DFT results

manganese bismuth telluride (Bi2MnTe4) [R-3m] | r2SCAN+D3 (remark: D3 may have made this false; without LO-TO splitting) | highest-frequency Γ mode without LO–TO splitting 158 cm⁻¹
tetradymite-type Sb2Te2Se [R-3m] | SCAN | ΔHf -0.16 eV/atom
lithium nitrate (LiNO3) [R-3c] | DFT-PBE | cell volume per atom 10.1 Å³/atom
BaZnOS [Cmcm] | vdW-DF-cx | lattice parameter along the a axis 3.927 Å | lattice parameter b 12.767 Å | lattice constant c 6.059 Å [measured: a = 3.962, b = 12.854, c = 6.117 Å (240 K, diffraction, on the paper's own axes)]
AgBiP2Se6 [R-3], on the r2SCAN+rVV10 structure | G0W0 from r2SCAN | theoretical band gap 2.27 eV [measured: band gap 1.4 eV (powder, 295 K, diffuse reflectance)]
rock salt cerium mononitride | DFT-PBE | ΔHf -1.47 eV/atom [measured: formation enthalpy -78.2 kcal/mol (298 K)]
spinel Sn3N4 [Fd-3m] | BEEF-vdW | cell volume per atom 13.7 Å³/atom
tetragonal PTO [P4mm] | SCAN | ΔHf -2.53 eV/atom [measured: formation enthalpy -1198.7 kJ/mol (macedonite, 298.15 K)]
bct indium | AM05 | longitudinal acoustic velocity (vL) 2.73 km s⁻¹ | transverse sound speed cT 1.09 km s⁻¹ | Debye temperature (ΘD) 122 K [measured: longitudinal speed of sound 2.56 km/s (polycrystal, 293 K), transverse speed of sound 710 m/s, or 0.71 km/s (A6 (tetragonal)), Debye temperature 109 K (0 K, calorimetric)]
villiaumite (sodium fluoride), based on the r2SCAN crystal structure | CAM-B3LYP | theoretical minimum direct band gap 11.83 eV [measured: band gap 11.6 eV (NaCl structure)]
EuKS4Si [P21], based on the r2SCAN crystal structure | DFT-HSE06 | theoretical band gap 1.01 eV [measured: band gap 1.72 eV]
cubic Laves phase Co2Zr | RPBE | ΔHf -0.30 eV/atom [measured: formation enthalpy -107 kJ/mol (298 K, direct synthesis calorimetry)]
wurtz-stannite AgCd2GaS4 | vdW-DF-cx | theoretical minimum direct band gap 1.03 eV [measured: band gap 2.28 eV (single crystal, 297 K, optical absorption edge)]
thenardite (sodium sulphate) | revPBE+D3 (remark: of the electrons alone, at long wavelengths) | refractive index (RI) 1.50 | birefringence 0.0147 [measured: refractive index 1.48 (at 589 nm, single value), size of the birefringence 0.015 (thenardite, single crystal, at 589 nm)]
β-NaFeO2-type lithium indium sulfide, based on the r2SCAN crystal structure | PBE0 | theoretical minimum direct band gap 4.00 eV [measured: band gap 3.56 eV (295 K, optical transmittance)]
LaPt [Cmcm] | BEEF-vdW | cell volume per atom 26.1 Å³/atom